{"compound": "hexagonal PbFCl", "space_group": "P6₃/mmc", "method": "PBE", "volume [Å³ per atom]": 22, "lab value": "PbFCl (P4/nmm): volume 20.32 Å³/atom (diffraction)"}